Computed values

At the r2SCAN+U fit to orders level, BaFe₂O₄ (Ama2) (transition: Néel) shows a Curie-Weiss temperature by the fit to orders of -1331 K, a magnon bandwidth by the fit to orders of 135 meV and a magnon speed by the fit to orders of 41.7 km/s.
At the r2SCAN+rVV10 fit to orders level, MnZn₂As₂ (Pmmn) (transition: Néel) shows a Curie-Weiss temperature by the fit to orders of -2208 K.
According to r2SCAN+U+rVV10 fit to orders, AgFe₂Cl₇ (C2/c) (transition: Néel) has a Curie-Weiss temperature by the fit to orders of -414 K, a magnon bandwidth by the fit to orders of 38 meV and a magnon speed by the fit to orders of 16.4 km/s.
According to r2SCAN+rVV10 fit to orders, CrSeCl (Pmmn) (transition: Curie) has a Curie-Weiss temperature by the fit to orders of 305 K, a magnon bandwidth by the fit to orders of 80 meV and a spin-wave stiffness by the fit to orders of 43 meV Å².
At the r2SCAN+U fit to orders level, Mn₄B₆O₁₃ (I-43m) (transition: Néel) shows a Curie-Weiss temperature by the fit to orders of -271 K.
At the r2SCAN+rVV10 fit to orders level, Mn2Sb6Se11 (P-3m1) (transition: Néel) shows a Curie-Weiss temperature by the fit to orders of -2344 K.
According to r2SCAN+rVV10 fit to orders, CaCrSiO₄ (F222) (transition: Néel) has a Curie-Weiss temperature by the fit to orders of -1039 K.
At the r2SCAN+U fit to orders level, MnFeO₄ (I4₁md) (transition: Curie) shows a Curie-Weiss temperature by the fit to orders of 254 K, a magnon bandwidth by the fit to orders of 188 meV and a spin-wave stiffness by the fit to orders of 605 meV Å².
According to r2SCAN fit to orders, AgCrSe₂ (Fd-3m) (transition: Curie) has a Curie-Weiss temperature by the fit to orders of 213 K. Experiment gives AgCrSe2 (R3m) a Curie-Weiss temperature of 75 K (from the magnetic susceptibility, on a single crystal).
According to r2SCAN+U fit to orders, NiCoF6 (P21/c) has a Curie-Weiss temperature by the fit to orders of -320 K.
At the r2SCAN+U fit to orders level, Rb₂MgCrF₆ (P4/mmm) (transition: Néel) shows a Curie-Weiss temperature by the fit to orders of -20 K.
At the r2SCAN fit to orders level, BaMnSbAs (Imm2) (transition: Néel) shows a Curie-Weiss temperature by the fit to orders of -2021 K, a magnon bandwidth by the fit to orders of 119 meV and a magnon speed by the fit to orders of 38.6 km/s.
According to r2SCAN fit to orders, CoReO₄Br (P6₃mc) (transition: Curie) has a Curie-Weiss temperature by the fit to orders of 20 K, a magnon bandwidth by the fit to orders of 5 meV and a spin-wave stiffness by the fit to orders of 13 meV Å².
At the r2SCAN+U fit to orders level, FeCrI₂F₂ (I4₁22) (transition: Néel) shows a Curie-Weiss temperature by the fit to orders of -26 K, a magnon bandwidth by the fit to orders of 12 meV and a magnon speed by the fit to orders of 3.6 km/s.
According to r2SCAN+U fit to orders, CoF₂ (P-3m1) (transition: Curie) has a Curie-Weiss temperature by the fit to orders of -29 K, a magnon bandwidth by the fit to orders of 15 meV and a spin-wave stiffness by the fit to orders of 44 meV Å². Experimentally, CoF2 (rutile, P42/mnm) has a Curie-Weiss temperature of -52.7 K (magnetic susceptibility).